[PBE0] V2ZnO6 (C2, no. 5): calculated bandgap = 4.85 eV; vs expt.: optical gap 2.09 eV (from a Tauc plot for an indirect gap, at an unstated temperature, by diffuse reflectance, on a powder)
[RPBE] ordered Al0.75In0.25 (I4/mmm, no. 139), (001) biaxial strain, ε = -1% (remark: doubtful: the k-mesh, or the interpolation on it, may be too coarse): energy difference ΔE with respect to the unstrained lattice = 0.821 meV/atom, mean biaxial stress (tension positive) = -0.731 GPa
[PBE] MoTa (Cmmm, no. 65), (100) biaxial strain, ε = +2.25%: average volume per atom = 17.4 A^3/atom
[PBEsol] GeBiSbTe4, isolated sheet (remark: doubtful): ionization potential (IP) = 4.66 eV
[r²SCAN] V4Cu3AgO12 (Immm, no. 71): maximum site-projected spin moment = 0.780 Bohr magnetons
[MACE-MPA-0 (machine-learned potential)] ReMoS2Se2 (P-6m2, no. 187) (remark: doubtful: it includes the strain energy of another functional's geometry): E_form = -0.46 eV per atom
[PBEsol] BiGaSc2O6 (Cm, no. 8): electron effective mass m* = 1.15 m₀
[optB88-vdW] calcite-type MgCO3, (0001) biaxial strain, ε = +2%: calculated bandgap = 4.95 eV
[MACE-MPA-0+D3(BJ) (machine-learned potential)] Lu2TaNbO8 (P2): average volume per atom = 11.8 A^3/atom
[r²SCAN] HgPbSTe (Pmm2, no. 25): E_form = -0.28 eV per atom
[PET-OMat-S (machine-learned potential)] Au2LiH6 (P321, no. 150): average volume per atom = 9.4 A^3/atom
[PET-OMat-S (machine-learned potential)] MnSr2TeO6 (I4/m, no. 87) (remark: not the ground state): lowest zone-center optical phonon frequency (negative if imaginary) = -60.14 1/cm
[GW (G0W0@PBE)] ordered Si0.5Ge0.5 (P-6m2, no. 187), -1.5% (10-10) biaxial strain, out-of-plane dimension fixed: calculated min. direct gap = 0.921 eV
[SCAN] wurtzite CdO (remark: doubtful: the gap is so narrow that the bands may be crossed or inverted): calculated min. direct gap = 0.079 eV; vs expt.: CdO (rocksalt, Fm-3m): smallest direct gap 2.3 eV (optical band gap)
[PBEsol] rock-salt SrTe (Fm-3m): relative permittivity εr (electronic contribution, averaged over directions) = 6.206, long-wavelength index of refraction (isotropic average) = 2.491, linear birefringence (e-ray index minus o-ray index) = 0.000; vs expt.: refractive index 2.408 (at 589 nm)
[PBEsol] AuAlO3 (C2/c): electron effective mass m* = 1.00 m₀
[SevenNet-l3i5 (machine-learned potential)] AlSc2N3 (R3, no. 146): second-order elastic constant C44 = 106.5 GPa, isotropic Poisson ratio (VRH) = 0.326, polycrystalline longitudinal sound velocity = 8.237 km s⁻¹, transverse sound velocity vt of the polycrystalline aggregate = 4.188 km s⁻¹, Debye temperature from elastic constants = 599.4 K
[vdW-DF-cx] TaNb4CrN6 (P3m1): average volume per atom = 10.3 A^3/atom
[PBEsol] VBiPb2O6 (Pmm2, no. 25): average volume per atom = 16.0 A^3/atom; vs expt.: VBiPb2O6 (Pc): volume 16.36 Å³/atom (diffraction)
[TASK] ordered Ga0.25Al0.75As (Pm, no. 6), under +2.25% shear between [001] and [100]: calculated min. direct gap = 2.071 eV; vs expt.: unstrained Ga0.25Al0.75As (alloy, F-43m): smallest direct gap 2.42 eV (300 K, Schottky barrier photoresponse)
[PBE] ordered Sn0.25Ge0.25Si0.5O2 (Pmmm, no. 47), under +1.5% shear between [100] and [001]: hole eff. mass (directional harmonic avg.) = 1.537 m₀, energy difference ΔE with respect to the unstrained lattice = 0.726 meV/atom, shearing stress (τ) = 1.600 GPa
[revPBE] TaSi (Cmmm, no. 65): calculated bandgap = 0.00 eV
[PBEsol+U] NaCrSe2 (R-3m), +1.5% uniaxial strain along [1-100]: calculated bandgap = 0.40 eV
[PBE] perovskite ZrBaS3 (Pnma, no. 62): average volume per atom = 25.3 A^3/atom